Computed values

## Cs4Zn6Ga4SnBi12 (No. 217)
HSE06 hybrid DFT results
calculated lowest direct bandgap: 0.62 eV

## WO2 (No. 19)
r2SCAN+U results
heat of formation: -1.91 eV atom⁻¹
lab value: WO2 (P21/c): formation enthalpy = -589.6 kJ/mol (298 K, Kubaschewski thermochemical tables)